Computed values

Compound	Symmetry	Case	expt.	Functional	Theoretical band-gap energy [eV]
GaSb	-	at 1 gigapascals	GaSb (sphalerite, F-43m) at ambient pressure: band gap 0.72 eV (at Γ)	GGA-PBEsol	0.15
trigonal ordered Ge0.25Si0.75	#156	-	-	GGA-PBEsol	0.28
BN	F-43m	-1.5% uniaxial strain along [110]	unstrained BN (cubic, F-43m): band gap 6.4 eV	HSE06@PBE	5.73
rutile GeO2	P42/mnm	started as rutile	band gap 4.68 eV (rutile)	HSE	3.56
cubic PtMg	#198	-	-	GGA-PBEsol	0.00
wurtzite GaN	P63mc	-3% uniaxial strain along [0001], other dimensions held	unstrained GaN (2H, P63mc): band gap 3.4 eV	GW (G0W0@PBE)	3.31
trigonal GaAl2N3	#164	-	GaAl2N3 (alloy, P63mc): band gap 4.87 eV (film, optical transmittance and reflectance)	PBE0@PBE	4.92
ZnTe	-	at 2 gigapascals	ZnTe (cubic, F-43m) at ambient pressure: band gap 2.26 eV (300 K)	revPBE	1.65
cubic Na2Te	#225	-1.6% [110] uniaxial strain	-	GW (G0W0@PBE)	3.49
tetragonal LiBSiO4	#82	+1.6% biaxial strain parallel to (001)	-	GLLB-SC	10.50
MgO	Fm-3m	-	band gap 8.0 eV (probably optical gap)	HSE06@PBE	6.52
IrCuIn2	P4/mmm	-	-	optB88-vdW	0.00
hexagonal La2O3	-	+0.5% [11-20] uniaxial strain	unstrained La2O3 (P-3m1): band gap 6.0 eV (approximate)	HSE06@PBE	5.71
trigonal CuAl2	#164	-	CuAl2 (CuAl2 type, I4/mcm): band gap 0 eV (a metal, no gap)	GGA-PBE	0.00
layered LiCoO2	R-3m	at 6 GPa	-	GW (G0W0@PBEsol)	1.95
B3 BeS	-	at 3 gigapascals	BeS (F-43m) at ambient pressure: band gap 5.5 eV	GGA-PBEsol	2.85
tetragonal ordered Nb0.5Ta0.5C	#129	-	-	revPBE	0.00
stishovite (SiO2)	P42/mnm	-	optical gap 8.75 eV (single crystal, 290 K, optical absorption threshold)	GW (G0W0@PBE)	8.22
cubic Li2AgSn	#216	-	-	GGA-PBEsol	0.00
2H-SiC	-	+3% biaxial strain parallel to (0001)	unstrained SiC (2H, P63mc): band gap 3.2 eV	GGA-PBE	2.32
galena (PbS)	-	at 3 gigapascals	PbS (Fm-3m) at ambient pressure: band gap 0.42 eV (300 K)	AM05	0.23
trigonal ZrSiC2	#156	under uniaxial strain of +2.4% in the [11-20] direction, other dimensions fixed	-	rSCAN	1.19
rhombohedral TiNbCN	#160	-	-	LDA	0.00
rutile SnO2	P42/mnm	at 3 GPa	SnO2 (rutile, P42/mnm) at ambient pressure: band gap 3.8 eV (powder, UV-vis-NIR diffuse reflectance)	GLLB-SC	3.19